BeTe (beryllium telluride) (space group #166); r2SCAN+rVV10; ΔE(VB1–VB2): 0.00 eV
UGeMoO6 (space group #102); r2SCAN+U; volume per atom: 12 Å³ per atom
Na6Sn2Se7 (space group C2/c); r2SCAN+rVV10; average Na Bader charge: 0.86 e; average Sn Bader charge: 1.27 e; average Se Bader charge: -1.10 e
Rh2PdSb (rhodium palladium antimonide) (space group #123); DFT-r2SCAN; shortest Rh–Pd distance: 2.77 Å; shortest Rh–Sb distance: 2.77 Å
PdCs2Cl2F2 (space group #65); r2SCAN+rVV10; conduction-band effective mass: 1.40 m_e
LiOsO4 (space group P2/c); DFT-r2SCAN; shortest Os–O distance: 1.75 Å; shortest Li–O distance: 2.10 Å
Ba3MgNb2O9 (barium magnesium niobium oxide) (space group #164); r2SCAN shifted to the HSE06 gap; long-wavelength limit of the optical refractive index n_∞: 2.10; high-frequency relative permittivity: 4.40; RI at 589 nm: 2.15; birefringence Δn at long wavelengths: 0.022; birefringence value (Δn) at λ = 589 nm: 0.025; Abbe no.: 29
PbCd2HfO6 (lead cadmium hafnium oxide) (space group #146); r2SCAN shifted to the HSE06 gap; refractive index perpendicular to the c axis at 589 nm: 2.26; n_c(589 nm): 2.20
Rh3PtB2 (space group Pm); DFT-r2SCAN; number of electrons in occupied 4d states per Rh atom: 8.2; occupied Rh 4d band center relative to the Fermi level: -2.77 eV; number of electrons in occupied 5d states per Pt atom: 8.8; occupied Pt 5d band center relative to the Fermi level: -3.84 eV; number of electrons in occupied 2p states per B atom: 2.4; occupied B 2p band center relative to the Fermi level: -4.70 eV
Tl4ThTe4 (thallium thorium telluride) (space group #12); r2SCAN+rVV10; conduction-band effective mass: 0.70 m_e
Y2AmF8 (yttrium americium fluoride) (space group #12); DFT-r2SCAN; americium site moment: 6.45 μ_B
La2Pd3Ga4Ge (space group P-4m2); DFT-r2SCAN; La 5d contribution to N(E_F) in states per eV per La atom: 0.88; La 4f contribution to N(E_F) in states per eV per La atom: 0.092; Pd 4d contribution to N(E_F) in states per eV per Pd atom: 0.22; Ga 4s contribution to N(E_F) in states per eV per Ga atom: 0.060; Ga 4p contribution to N(E_F) in states per eV per Ga atom: 0.51; Ge 4s contribution to N(E_F) in states per eV per Ge atom: 0.054
Cs2NaYbI6 (cesium sodium ytterbium iodide) (space group #225); r2SCAN+rVV10; calculated E_g: 0.0 eV
Ir-Zn compound Ir2Zn (space group #8); DFT-r2SCAN; volume per atom: 14 Å³ per atom
Sc3MgIn4 (space group I4/mmm); DFT-r2SCAN; interband imaginary permittivity ε″ at 0.5 eV: 47; interband imaginary permittivity ε″ at 0.75 eV: 31; interband imaginary permittivity ε″ at 1 eV: 30; interband imaginary permittivity ε″ at 1.25 eV: 26; interband imaginary permittivity ε″ at 1.5 eV: 21; interband imaginary permittivity ε″ at 2 eV: 20
Hf-Pd-Au compound HfPdAu6 (space group #12); DFT-r2SCAN; Pd quadrupolar coupling constant C_Q (absolute value): 27.8 MHz; frequency of the uppermost Pd NQR line: 8.33 MHz
Rh-Zn compound Rh3Zn (space group #12); DFT-r2SCAN; formation energy: -0.2 eV/atom
InIrO4 (indium iridium oxide) (space group #14); DFT-HSE06; magnitude of the largest Ir magnetic moment within atomic spheres: 0.80 μ_B; magnitude of the largest O magnetic moment within atomic spheres: 0.14 μ_B
Sr-Pt-In compound Sr3PtIn (space group #12); DFT-r2SCAN; bulk modulus K: 28 GPa
MgPdTe (magnesium palladium telluride) (space group #62); DFT-r2SCAN; average Mg Bader charge: 1.63 e; average Pd Bader charge: -0.81 e; average Te Bader charge: -0.82 e
Cu-Al compound CuAl (space group #51); DFT-r2SCAN; volume per atom: 13 Å³ per atom; vs measured: CuAl (C2/m): volume 14.03 Å³/atom (diffraction)
NaCa2HgF8 (sodium calcium mercury fluoride) (space group #47); DFT-r2SCAN; shortest Hg–F distance: 2.17 Å; shortest Ca–F distance: 2.25 Å; shortest Na–F distance: 2.42 Å
Li4Sn3Se8 (space group R-3m); DFT-r2SCAN; electron DOS mass m_de: 0.78 m_e; effective density of states at the conduction band edge at room temperature: 1.7e+19 cm⁻³; energy separation to the next conduction band: 0.00 eV; valence-band hole effective mass: 1.2 m_e; hole DOS effective mass: 6.2 m_e; VB effective density of states at room temperature: 3.9e+20 cm⁻³
Mg-Ag-Zn compound Mg3Ag4Zn4 (space group #139); DFT-r2SCAN; formation energy: -0.1 eV/atom
Tl2MnF4 (space group I4/mmm); r2SCAN+U; shortest Mn–F distance: 2.11 Å; shortest Tl–F distance: 2.74 Å
La2OSeF2 (space group #166); DFT-r2SCAN; electron DOS mass m_de: 3.4 m_e; effective density of states at the conduction band edge at room temperature: 1.5e+20 cm⁻³; energy separation to the next conduction band: 0.38 eV; valence-band hole effective mass: 1.7 m_e; hole DOS effective mass: 3.4 m_e; VB effective density of states at room temperature: 1.6e+20 cm⁻³
Ag2BaGeSe2S2 (space group #5); r2SCAN+rVV10; number of electrons in occupied 4p states per Ge atom: 2.2; number of electrons in occupied 4p states per Se atom: 4.8; occupied Se 4p band centre relative to the VBM: -3.27 eV; number of electrons in occupied 3p states per S atom: 4.9; occupied S 3p band centre relative to the VBM: -3.67 eV
IrInGe (iridium indium germanide) (space group #129); DFT-HSE06; calculated E_g: 0.0 eV
Ca3Sb2F (space group Pnma); DFT-HSE06; calculated band gap with SOC: 0.00 eV
C14H11N2NdO11 (space group P-1); r2SCAN+rVV10; formation energy: -0.8 eV/atom
Ti-Ta-Ni-Pd compound TiTaNiPd (space group #99); DFT-r2SCAN; bare plasma frequency ω_pl: 4.36 eV; Fermi-surface rms average of v_F: 4.75 ×10⁵ m/s; ρλ: 12.8 ×10⁻¹⁶ Ω m²; lowest free-carrier plasma energy: 3.48 eV; largest principal plasma frequency: 4.74 eV; ρ_0λ along the best axis: 10.9 ×10⁻¹⁶ Ω m²
antifluorite Ca2Ge; DFT-r2SCAN; formation energy: -0.7 eV/atom